DFT results

## Al4As3CuSe2 (No. 119), temperature: 300
Boltzmann equation in PET-MAD (on a structure that the potential relaxed and DFT didn't) results
MLIP-BTE ⟨κ_lat⟩ at room temperature: 11.50 W m-1 K-1
phonon thermal conductivity in the direction of highest conductivity at room temperature from Boltzmann transport calculations with an ML potential: 13.70 W m-1 K-1
smallest principal value of the MLIP-based BTE lattice thermal conductivity tensor at room temperature: 7.10 W m-1 K-1
ratio of largest to smallest principal lattice thermal conductivity at room temperature from the phonon Boltzmann equation with a machine-learnt potential: 1.94
directionally averaged lattice thermal conductivity κL of the isotopically pure crystal at room temperature from the phonon BTE with an ML potential: 11.60 W m-1 K-1
average phonon linewidth-to-frequency ratio at room temperature from the Boltzmann transport equation with a machine-learned interatomic potential: 0.9 %

## KP3Zn4 (No. 166)
r2SCAN results
volume per atom: 19.9 Å³/atom
expt.: volume 20.19 Å³/atom (200 K, diffraction)

## α-ClNZr (No. 59)
a calculation of effective masses (r²SCAN on HSE06+D3's structure, without spin-orbit coupling) results
minimum directional electron effective mass: 0.35 m₀
electron density-of-states effective mass: 1.56 m₀
vertical energy gap from the conduction band edge to the next band up: 1.23 eV
minimum energy separation to the next conduction band for states near the CBM: 1.04 eV
average effective mass of holes: 0.76 m₀
lowest hole effective mass in any crystal direction: 0.38 m₀

## YCCl (C2/m)
r²SCAN+rVV10 results
enthalpy of formation: -1.54 eV per atom

## Be2N2Sr (No. 140)
r²SCAN, averaged at 300 K results
average effective mass of holes: 2.39 m₀

## TlZr (No. 123)
PBEsol results
line resistivity at 8 nm linewidth and 300 K (square cross-section): 18.5 uOhm cm

## AlGeTe (No. 166)
vdW-DF3-opt2 results
volumetric mass density: 4.45 g/cm³
formation energy ΔEcp relative to the most competing phases: -29 meV atom⁻¹

## K2Zn (No. 62)
r²SCAN+rVV10 results
magnetic moment: 0.00 μB per atom

## HSTa (No. 166)
r2SCAN results
volume per atom: 13.8 Å³/atom

## Cu2RhZr (No. 139)
r2SCAN results
volumetric mass density: 9.23 g/cm³
formation energy ΔEcp relative to the most competing phases: 2 meV atom⁻¹
energy of cohesion: 5.17 eV per atom
density of states at the Fermi energy: 0.33 per eV per atom

## BVZn (No. 63)
r2SCAN results
enthalpy of formation: -0.42 eV per atom

## LiMoSe2 (No. 2)
r2SCAN results
electron band mass: 0.82 m₀

## InPb3 (No. 166)
linear response in PBEsol results
electron-phonon coupling parameter λel-ph: 1.14

## Bi13I6Ni4 (No. 71)
r²SCAN+rVV10 results
enthalpy of formation: -0.16 eV per atom

## BrClSi (No. 11)
the Bethe-Salpeter equation (on r²SCAN's bands) results
BSE binding energy of the lowest singlet exciton: 1.015 eV
energy offset ΔE of the lowest optically bright exciton from the lowest singlet state: 0.000 meV
total oscillator strength of the first bright excitonic transition: 1.19 per nm³
polarization-maximized oscillator strength of the lowest bright excitonic transition: 3.6 per nm³
exciton singlet–triplet splitting: 196.1 meV

## B3Li (No. 140)
DD-r²SCANH results
computed band gap Eg: 1.69 eV

## CaB4O7 (R-3), start: r²SCAN
GW (G₀W₀@r²SCAN) results
computed band gap Eg: 8.46 eV

## BrH2NSn (No. 71)
optB86b-vdW results
computed Eg (direct): 1.54 eV

## BiCuTe2 (R-3m)
HSE06 results
magnetic moment: 0.00 μB per atom

## Au4Sr5Te3 (No. 164)
r²SCAN+rVV10 results
volume per atom: 31.1 Å³/atom

## SrPbGeSe4 (Ama2)
G₀W₀@r²SCAN (with r²SCAN's spin-orbit coupling added) results
computed direct QP gap (G₀W₀+SOC): 2.45 eV
computed energy difference between the lowest direct and fundamental quasiparticle gaps (G₀W₀ including spin–orbit coupling): 0.07 eV

## perovskite BiO3Rh
HSE06 results
computed Eg (direct): 1.98 eV

## Cu3LiZn2 (No. 164)
r2SCAN results
volumetric mass density: 7.42 g/cm³
energy of cohesion: 2.80 eV per atom
density of states at the Fermi energy: 0.27 per eV per atom

## Nb2NS2 (P-3m1), wavelength: 633, thickness: 10
r2SCAN results
lowest plasma energy ħω_p over all polarisations: 1.08 eV
R(633 nm): 44 %
plasmonic figure of merit −ε′/ε″ at 633 nm: 0.00
lightness in CIE L*a*b* colour space: 70
a*: 4
b*: -2